Computed values

DFT-r2SCAN gives Mg3ZnS4 (I-42m) (on the lattice of Mg3ZnSe4) (remark: without LO-TO splitting) a highest zone-center phonon frequency of 285 cm-1.
PET-MAD-S 1.6 (machine-learned potential) gives GePb2Si2C4Sn (P1) (ε_[001] = +0.5%, uniaxial) a volume of 16.3 Å³/atom.
Measurements on unstrained LiNbO3 (R-3) find a highest zone-centre phonon of 738 cm⁻¹ (powder, Raman scattering). PET-OMat-S (machine-learned potential) predicts that ferroelectric lithium niobate (R3c) ((11-20) plane strained biaxially by +1%) (remark: without LO-TO splitting) has a highest zone-center phonon frequency of 846 cm-1.
rVV10 gives SiSSe (Ima2) (under an applied pressure of 6 GPa) a lowest optical phonon at the zone centre (negative if imaginary) of 113.8 cm⁻¹.
mBEEF gives Pt3Au2 (P-3m1) (+2% biaxial strain in the (11-20) plane) a density of states within about 0.2 eV of the Fermi level of 0.835 states/eV per atom, an energy relative to the unstrained cell of 11.62 meV/atom and a mean in-plane stress, positive in tension of 6.121 GPa.
revTPSS gives IrPb2 (Fm-3m) a density of states within about 0.4 eV of the Fermi level of 0.446 states/eV per atom.
DFT-HSE06 predicts that MgAu2Sn (Fm-3m) (remark: without LO-TO splitting) has a highest zone-center phonon frequency of 179 cm-1.
DFT-PBEsol predicts that NaNiCl3 (R-3) has a lowest optical phonon at the zone centre (negative if imaginary) of 100.4 cm⁻¹.
DFT (LDA) predicts that Mn3Ir (Pm-3m) has a net magnetic moment of 0.00 μB/atom.
DFT-PBEsol predicts that InGa3Sb4 (P3m1) has a bulk modulus of 48 GPa.
DFT (LDA) gives Ca2TiPtO6 (I4/m) a formation energy of -2.72 eV/atom.
DFT-HSE06 predicts that CaAu2In (I4/mmm) (remark: doubtful: the cells may differ in a second way, such as a distortion that only some of them made, so their differences needn't come from the stated change) has a highest zone-centre vibration of the computed cell of 205.4 cm⁻¹.